Computed values

When germanium monosulfide [R3m] is calculated with GW (G0W0@LDA), the theoretical minimum direct band gap is 0.468 eV. Measurements on GeS (Pnma) find a smallest direct gap of 1.7 eV (single crystal, 20 K, photoreflectance).

When luzonite Ga3AlAs4 [P-43m] (at 4 GPa) is calculated with GGA-PBEsol, the theoretical minimum direct band gap is 1.084 eV. When Ga0.75Al0.25As (alloy, F-43m) is measured, the band gap is 1.81 eV (film, 300 K, direct, reflectivity).

When α-cadmium sulfate (-3% [001] uniaxial strain) is calculated with GLLB-SC, the theoretical minimum direct band gap is 5.889 eV.

We ran rev-vdW-DF2 on GeBi₂Sb₂Te₇ [P-3m1] (-1% isotropic strain within the (0001) plane) and found that its theoretical minimum direct band gap is 0.297 eV.

When HgZn5S6 [Pm] (on the lattice of HgZn5Se6) is calculated with PBEsol+D3(BJ), the theoretical minimum direct band gap is 0.809 eV.

When anatase titanium dioxide [I4₁/amd] (P = 6 GPa) is calculated with GW (G0W0@PBE), the theoretical minimum direct band gap is 3.999 eV. When TiO2 (anatase, I41/amd) at ambient pressure is measured, the smallest direct gap is 3.5 eV.

When a sheet of HfTiS₆ is calculated with LDA, the theoretical minimum direct band gap is 0.416 eV.

When ZnCdSSe [Pm] (+2% [010] uniaxial strain) is calculated with revPBE+D3(BJ), the theoretical minimum direct band gap is 1.060 eV. Experimentally, Cd0.5Zn0.5S0.5Se0.5 (wurtzite, P63mc) has a band gap of 2.43 eV (film, 300 K, optical transmission).

We ran HSE06 on half-Heusler YNiBi (-3% isotropic strain within the (001) plane) and found that its theoretical minimum direct band gap is 1.534 eV.

When Y₃GaO₆ [Cmc2₁] (+1% [001] uniaxial strain) is calculated with PBE0@PBE, the theoretical minimum direct band gap is 6.427 eV. In the lab, unstrained Y3GaO6 (Cmc21) shows a band gap of 5.49 eV (powder, UV-visible absorption).

When BAlAsBi [P3m1] is calculated with PBE+D4, the theoretical minimum direct band gap is 0.278 eV.

When Na4H3F [P4/mmm] is calculated with PBEsol0, the theoretical minimum direct band gap is 6.533 eV.

We ran LDA on LiAgGeO₃ [Pmm2] and found that its theoretical minimum direct band gap is 0.995 eV.

When copper indium oxide [P6₃/mmc] (with the lattice vectors of CuGaO₂) is calculated with HSEsol, the theoretical minimum direct band gap is 3.388 eV.

When ilmenite-type magnesium metagermanate (+0.75% [11-20] uniaxial strain) is calculated with HSE06@PBE, the theoretical minimum direct band gap is 6.073 eV. When unstrained MgGeO3 (Pbca) is measured, the optical gap is 5.68 eV (polycrystal, 295 K, diffuse reflectance).

We ran HSEsol on Cd₄Hg₂SeS₅ [P3m1] and found that its theoretical minimum direct band gap is 1.072 eV.

When CdZnSe2 [P3m1] is calculated with HSE06@PBE, the theoretical minimum direct band gap is 1.466 eV. Measurements on CdZnSe2 (alloy, F-43m) find a band gap of 2.1 eV (experimental value quoted from Adachi's 2009 compilation).

When InGa₃N₄ [P-4m2] is calculated with GGA-PBEsol, the theoretical minimum direct band gap is 0.861 eV. In the lab, In0.25Ga0.75N (alloy, wurtzite, P63mc) shows a band gap of 2.71 eV (film, spectroscopic ellipsometry).

When rubidium hexafluoroarsenate [R-3] (P = 3 GPa) is calculated with GW (G0W0@PBE), the theoretical minimum direct band gap is 9.955 eV.

When Al₄PAs₂Sb [Pm] is calculated with HSE06, the theoretical minimum direct band gap is 1.467 eV.

When Ba₂AlVO₆ [Pmm2] (with the lattice vectors of Ba₂FeVO₆) is calculated with GGA-PBE, the theoretical minimum direct band gap is 1.163 eV.

When Cd₆SSe₂Te₃ [Cm] ((001) in-plane biaxial strain of -2.25%, no out-of-plane cell relaxation) is calculated with GGA-PBEsol, the theoretical minimum direct band gap is 0.216 eV.

When GaAlN₂ [P3m1] (with the lattice vectors of InAlN₂) is calculated with GGA-PBEsol, the theoretical minimum direct band gap is 1.627 eV.

When Ca₂Bi₂Se₅ [P-3m1] (with the lattice vectors of Pb₂Bi₂Se₅) is calculated with LDA, the theoretical minimum direct band gap is 0.668 eV.